OTa (space group P4/nmm) was studied in DFT-PBEsol, where its mean atomic volume equals 11.3 A^3/atom. Experimentally, OTa (Fm-3m) has a volume of 10.50 Å³/atom (diffraction).

Within DFT-HSE06, As$_{2}$BiY$_{3}$ (space group P$\bar{3}$m1) (under biaxial strain of +1.6% in the (0001) plane) is found to have a mean atomic volume of 27.1 A^3/atom.